First-principles data

At the SevenNet-0 (machine-learned potential) level, LiFe2IO6 (space group No. 146) shows a volume of 11.8 Å³ per atom. According to BLYP, PbSnO3 (lead tin oxide) (space group No. 12) has a volume of 16.6 Å³ per atom. As measured, PbSnO3 (Fd-3m) has a volume of 15.39 Å³/atom (diffraction). At the r2SCAN meta-GGA level, HfTeH2 (space group No. 160) shows a volume of 13.8 Å³ per atom. At the r2SCAN meta-GGA level, ordered K0.5Na0.5Mg0.25Zn0.75P (space group No. 42) (+1% uniaxial strain parallel to [100]) shows a volume of 21.7 Å³ per atom. At the r2SCAN meta-GGA level, Al2Co3RhNi2 (space group Fmmm) (remark: doubtful: the cell isn't fully relaxed) shows a volume of 11.8 Å³ per atom. According to DFT-LDA, ordered SnS0.5Se0.5 (space group No. 31) has a volume of 24.4 Å³ per atom. At the DFT (PBEsol) level, Y2Se3 (yttrium selenide) (space group No. 12) shows a volume of 27.8 Å³ per atom. At the SCAN level, Cs2SiCl5Br (space group No. 107) shows a volume of 30.4 Å³ per atom. At the r²SCAN+D4 level, KInO2 (potassium indium oxide) (space group No. 194) shows a volume of 14.4 Å³ per atom. According to r2SCAN meta-GGA, BaScAu2 intermetallic (space group No. 123) has a volume of 24.5 Å³ per atom. At the HSE06 hybrid DFT level, FePdP (iron palladium phosphide) (space group No. 129) (remark: doubtful) shows a volume of 13.2 Å³ per atom. According to TM, MgAlIn2 intermetallic (space group No. 119) (-1.5% (001) biaxial strain) has a volume of 20.9 Å³ per atom. At the HSE06 hybrid DFT level, Cr3N (chromium nitride) (space group No. 182) (-4.5% (0001) biaxial strain) shows a volume of 9.3 Å³ per atom. According to r²SCAN+SOC, Li2InGaTe4 (space group I-4) (at 8 GPa) has a volume of 26.3 Å³ per atom. According to r²SCAN+D3(BJ), Au2AgAl intermetallic (space group No. 166) has a volume of 16.8 Å³ per atom. According to GFN1-xTB (tight binding), Ga4As3Bi (space group No. 215) has a volume of 27.3 Å³ per atom. According to r2SCAN meta-GGA, In4Ga3P3As4 (space group No. 160) (-1.5% uniaxial strain parallel to [0001]) has a volume of 24.7 Å³ per atom. According to DFT (PBEsol), InAu2Sb (indium gold antimonide) (space group No. 47) has a volume of 22.4 Å³ per atom. At the vdW-DF-C09 level, TeSe2 (space group No. 166) (+1% (0001) biaxial strain) shows a volume of 27.9 Å³ per atom. According to r2SCAN meta-GGA, ordered ZnS0.4Se0.2Te0.4 (space group No. 119) has a volume of 23.6 Å³ per atom. According to HSE06 hybrid DFT, VRh (space group P2/m) has a volume of 13.2 Å³ per atom. In the lab, VRh (P4/mmm) shows a volume of 13.58 Å³/atom (diffraction). According to r²SCAN+D3(BJ), wurtzite InN (space group No. 186) has a volume of 15.5 Å³ per atom. As measured, it has a volume of 15.39 Å³/atom (diffraction). According to DFT-LDA, LaSeO3F (space group No. 11) has a volume of 18.4 Å³ per atom. According to PET-OMat-S (machine-learned potential), YScSeS (space group No. 8) has a volume of 21.1 Å³ per atom.